Computed values

PBE0 predicts that NaCl-type CdS has a calculated lowest direct bandgap of 3.211 eV. Measurements on CdS (wurtzite, P63mc) find a band gap of 2.53 eV (300 K). rMGGAC predicts that ZnSrO2 (Pnma, #62) has a calculated lowest direct bandgap of 2.982 eV. In the lab, ZnSrO2 (Pnma) shows a band gap of 3.95 eV (nanostructure, optical absorption edge). GGA-PBEsol predicts that RbLaHgBr6 (P312) (at 1 GPa) has a calculated lowest direct bandgap of 2.167 eV. HSE gives ordered Ga0.25In0.75N (R-3m, #166) a calculated lowest direct bandgap of 1.400 eV. r²SCAN predicts that CdO (P3m1, #156) (remark: doubtful: the gap is so narrow that the bands may be crossed or inverted) has a calculated lowest direct bandgap of 0.122 eV. As measured, CdO (rocksalt, Fm-3m) has a smallest direct gap of 2.35 eV (direct optical gap). HSE12s gives InRhNbLi (F-43m, #216) a calculated lowest direct bandgap of 1.373 eV. PBE0 predicts that Cu2O (Pn-3m) has a calculated lowest direct bandgap of 2.837 eV. When Cu2O (Pn-3m) is measured, the band gap is 2.0 eV (cuprite). r²SCAN gives Bi2Ba3 (R-3, #148) a calculated lowest direct bandgap of 0.191 eV. B1WC gives Sn2TiS3Se3 (P3m1, #156) a calculated lowest direct bandgap of 1.103 eV. HSE predicts that GaGe2Sb (I-42d, #122) (remark: doubtful) has a calculated lowest direct bandgap of 0.298 eV. HISS+SOC gives YCuSe2 (P3m1, #156) a calculated lowest direct bandgap of 1.705 eV. HSE gives La3YO6 (P3m1) a calculated lowest direct bandgap of 5.470 eV. rev-vdW-DF2 predicts that γ-GaSe has a calculated lowest direct bandgap of 0.636 eV. In experiments on it, the band gap is 2.1 eV (Photoluminescence). DD-r2SCANH gives cubic Rb2TeBr6 a calculated lowest direct bandgap of 3.795 eV. B1WC gives rock-salt AlN (-2% biaxial strain in the (110) plane) a calculated lowest direct bandgap of 7.523 eV. Experimentally, AlN (F-43m) has a smallest direct gap of 5.93 eV (film, spectroscopic ellipsometry). LDA gives MgB2C2 (Pnnm, #58) a calculated lowest direct bandgap of 1.833 eV.